DFT results

## Ni1 Pd1 W1 (space group Cmcm, #63)
DFT (PBEsol) results
near-Fermi-level density of states (DOS, window half-width ≈ 0.2 eV): 0.663 states/eV per atom
G_H: 104.5 GPa
Hill-averaged Young's modulus: 278.0 GPa
Poisson's ratio ν_H in the Hill approximation: 0.330
longitudinal wave velocity of the polycrystalline aggregate: 5.328 km s⁻¹
S-wave velocity of the polycrystalline material: 2.683 km s⁻¹

## Ir3 Ru1 (space group P-6m2, #187)
HSE06 hybrid DFT results
calculated energy band gap: 0.0 eV

## Ag1 Au1 Sc1 (space group I4mm, #107), under uniaxial strain of -2% in the [110] direction
DFT (PBEsol) results
lowest optical phonon frequency at Γ (imaginary shown as negative): 112.0 1/cm

## Al1 Ba1 Pd2 (space group P63/mmc, #194)
DFT (PBEsol) results
lowest optical phonon frequency at Γ (imaginary shown as negative): 30.80 1/cm
300 K lattice-scattering resistivity in the basal plane: 17.74 uOhm cm
e-ph resistivity at room temperature (I ∥ c): 91.15 uOhm cm
total EPC strength λ: 0.345
electron mean free path λ (300 K): 7.171 nm

## Cd1 Hg1 Se3 Te1 Zn2 (space group Cm, #8)
DFT (PBEsol) results
volume: 27 A^3/atom

## Mo2 Pt1 S8 W1 (space group P-6m2, #187)
GFN1-xTB (tight binding) results
remark: doubtful: it relaxed to a cell whose proportions differ from the given one's by over 8%
volume: 17 A^3/atom

## Zr2PdPt3Al2 (space group P3m1), on the lattice of Zr2PdNi3Al2
HSE06 hybrid DFT results
near-Fermi-level density of states (DOS, window half-width ≈ 0.2 eV): 0.431 states/eV per atom

## PbSnSeTe (space group Amm2), +1% biaxial strain in the (010) plane
r²SCAN+rVV10 results
total energy per atom referenced to zero strain: 1.004 meV/atom
mean in-plane stress σ_∥ (positive = tensile): 0.560 GPa

## Lu2Ge2O7 (lutetium pyrogermanate) (space group C2/m, #12)
HISS results
K_0: 150 GPa

## Ge1 In4 S1 Te6 (space group P-3m1, #164), lattice fixed to that of GeSc4STe6
r²SCAN+rVV10 results
remark: without LO-TO splitting
top zone-centre optical mode: 208 1/cm

## Br4 Cl1 I1 La2 (space group Amm2, #38), shear strain of +1.2% between the [010] and [100] directions
M05 results
calculated lowest direct bandgap: 4.350 eV

## Ag1 Br4 Cl4 Cu3 (space group C2/m, #12)
rVV10 results
crystallographic density D_x: 4.290 g/cc
mean nearest-neighbour distance: 2.407 Å
a-axis length: 13.73 Å
unit-cell edge length b: 6.995 Å
c-axis lattice parameter: 7.159 Å
conventional unit cell angle β: 121.2 °

## La8AgAuAl2 (space group I4/mmm)
BEEF-vdW results
near-Fermi-level density of states (DOS, window half-width ≈ 0.4 eV): 1.224 states/eV per atom

## Ag2 Lu1 O4 Y3 (space group Amm2, #38)
r2SCAN meta-GGA results
formation enthalpy: -2.6 eV per atom

## Co2 Ga1 Sc3 (space group P4/mmm, #123), under uniaxial strain of -3.6% in the [001] direction
r2SCAN meta-GGA results
a-axis length: 3.235 Å
c-axis lattice parameter: 9.476 Å
crystallographic density D_x: 5.400 g/cc
mean nearest-neighbour distance: 2.736 Å
minimum distance from Ga to its nearest neighbors: 2.867 Å
maximum distance from Ga to its first-shell neighbors: 3.235 Å

## Se2 Sn1 Te2 Zr1 (space group C2/m, #12)
DFT (PBEsol) results
near-Fermi-level density of states (DOS, window half-width ≈ 0.2 eV): 0.415 states/eV per atom
G_H: 16.96 GPa
Hill-averaged Young's modulus: 44.16 GPa
Poisson's ratio ν_H in the Hill approximation: 0.302
longitudinal wave velocity of the polycrystalline aggregate: 3.117 km s⁻¹
S-wave velocity of the polycrystalline material: 1.661 km s⁻¹

## NbPO5 (niobium oxyphosphate) (space group P4/nmm, #129), (100) in-plane biaxial strain of +0.8%
SevenNet-0+D3(BJ) (machine-learned potential) results
remark: without LO-TO splitting
top zone-centre optical mode: 1100 1/cm

## C6 Nb1 Zr5 (space group P-3m1, #164), lattice fixed to that of NbTi5C6
optB86b-vdW results
near-Fermi-level density of states (DOS, window half-width ≈ 0.4 eV): 0.205 states/eV per atom

## Al1 Ga2 Mn6 Si3 (space group Immm, #71)
r2SCAN meta-GGA results
remark: doubtful
maximum phonon frequency at Γ (simulation cell): 370.3 1/cm
formation energy referenced to the I4/mmm phases of Mn2AlSi and Mn2GaSi: -0.497 meV/atom

## rock-salt magnesium oxide, under uniaxial strain of +1.5% in the [111] direction
LC-ωPBE results
calculated energy band gap: 12.1 eV
observed: unstrained MgO (Fm-3m): band gap = 7.8 eV

## La6As2SbBi3 (space group C2/m)
r2SCAN meta-GGA results
mean bond length at the Bi site for 6-fold coordination: 3.308 Å

## Ir5 Pt3 (space group P4/mmm, #123), at 2.5 gigapascals
PET-MAD-S 1.6 (machine-learned potential) results
lowest optical phonon frequency at Γ (imaginary shown as negative): 51.18 1/cm

## InPO4 (indium phosphate) (space group I41/amd, #141)
DFT (PBEsol) results
K_0: 150 GPa
observed: InPO4 (Cmcm): bulk modulus = 97 GPa (powder, synchrotron XRD in a diamond anvil cell)

## Al1 As1 Ga3 Sb3 (space group Pmm2, #25), (100) in-plane biaxial strain of +1.2%
r2SCAN meta-GGA results
calculated lowest direct bandgap: 0.430 eV

## Mg1 O2 Sr1 (space group P4/mmm, #123)
WC results
m_e*: 0.27 m_0

## ScInW2N6 (space group Pm)
DFT (PBEsol) results
longitudinal wave velocity of the polycrystalline aggregate: 4.854 km s⁻¹
S-wave velocity of the polycrystalline material: 2.498 km s⁻¹
Debye temperature Θ_D from the average sound velocity: 345.2 K

## La3 N1 O1 S1 Se1 (space group Cm, #8)
r²SCAN+D3(BJ)-ATM results
m_e*: 0.94 m_0

## C1 Se2 Ta2 (space group R-3m, #166)
HSE06+D3(BJ) results
calculated energy band gap: 0.0 eV

## Ba2Ag5LaSe5S (space group Cm), -0.5% biaxial strain in the (010) plane
r2SCAN meta-GGA results
lowest optical phonon frequency at Γ (imaginary shown as negative): 32.20 1/cm
orientationally averaged electronic relative permittivity ε_r,∞: 7.002
directionally averaged long-wavelength refractive index: 2.646

## Ir1 Sc1 Sn1 (space group F-43m, #216)
HSE06 hybrid DFT results
near-Fermi-level density of states (DOS, window half-width ≈ 0.2 eV): 0.826 states/eV per atom
average Fermi velocity: 4.709 10⁵ m/s

## Hf1 N4 Nb1 Zr2 (space group P3m1, #156)
PET-OMat-S (machine-learned potential) results
G_H: 140.1 GPa
Hill-averaged Young's modulus: 354.6 GPa
elastic stiffness constant C11: 464.8 GPa
elastic stiffness constant C12: 146.3 GPa
elastic stiffness constant C13: 141.2 GPa
elastic stiffness constant C33: 483.5 GPa

## Ag1 La5 (space group P4/mmm, #123), (110) in-plane biaxial strain of +3%
r2SCAN meta-GGA results
a-axis length: 3.816 Å
c-axis lattice parameter: 14.22 Å
crystallographic density D_x: 6.444 g/cc
mean nearest-neighbour distance: 3.461 Å
minimum distance from Ag to its nearest neighbors: 3.244 Å
maximum distance from Ag to its first-shell neighbors: 3.377 Å